{"formula": "BaMgPd₂", "sg": "R3̄m, No. 166", "xc": "SOGGA", "lowest optical phonon at the zone centre (negative if imaginary) [cm⁻¹]": 61.47}
{"formula": "AlB2-type MgB2", "sg": "P6/mmm", "case": "+3% shear strain between [1-100] and [11-20]", "xc": "r²SCAN", "mean distance to the nearest neighbour [Å]": 1.999, "shortest distance from Mg to its first shell of neighbours [Å]": 2.475, "longest distance from Mg to its first shell of neighbours [Å]": 2.519}
{"formula": "YPdRhGe₂", "sg": "I4̄m2, No. 119", "xc": "GGA-PBEsol", "lowest optical phonon at the zone centre (negative if imaginary) [cm⁻¹]": 116.7, "resistivity from phonons at 300 K (in the basal plane) [μΩ cm]": 60.36, "resistivity from phonons at 300 K (along c) [μΩ cm]": 24.26, "electron-phonon coupling constant λ": 0.485, "electrons' mean free path at 300 K [nm]": 5.607}
{"formula": "KNaLi₂Se₂", "sg": "P4mm, No. 99", "xc": "HSE", "theoretical smallest direct gap [eV]": 3.138, "median energy of the optical transitions [eV]": 7.057}
{"formula": "MgCdZnSe₃", "sg": "R3m, No. 160", "xc": "r2SCAN+rVV10", "volume [Å³ per atom]": 26}
{"formula": "Si", "sg": "C2/m, No. 12", "case": "uniaxial strain ε = +1% along [100]", "xc": "PET-OMat-S (machine-learned potential)", "volume [Å³ per atom]": 21, "observed": "unstrained Si (Fd-3m): volume 20.02 Å³/atom (298 K, diffraction)"}
{"formula": "Al6AsSb5", "sg": "P3m1", "xc": "TASK", "theoretical smallest direct gap [eV]": 1.603}
{"formula": "Rb2Ca2PAs", "sg": "P4mm", "xc": "HSE", "theoretical smallest direct gap [eV]": 2.305}
{"formula": "BaCaOTe", "sg": "P63mc", "xc": "BEEF-vdW", "remark": "without LO-TO splitting", "highest zone-center phonon [cm⁻¹]": 522}
{"formula": "MgHg₂ZnS₄", "sg": "R3m, No. 160", "xc": "r2SCAN+rVV10", "volume [Å³ per atom]": 23}
{"formula": "CdHg₄S₃Te₂", "sg": "Cm, No. 8", "xc": "HSE", "formation energy [eV per atom]": -0.3}
{"formula": "WN2", "sg": "Fd-3m", "case": "+2.4% biaxial strain in the (001) plane", "xc": "PET-OMAD-S (machine-learned potential)", "mean lattice thermal conductivity at 300 K [W/(m K)]": 4.814, "lattice thermal conductivity across the c axis at 300 K [W/(m K)]": 5.069, "lattice thermal conductivity along the c axis at 300 K [W/(m K)]": 4.304, "mean lattice thermal conductivity at 300 K with a single isotope of each element [W/(m K)]": 4.821}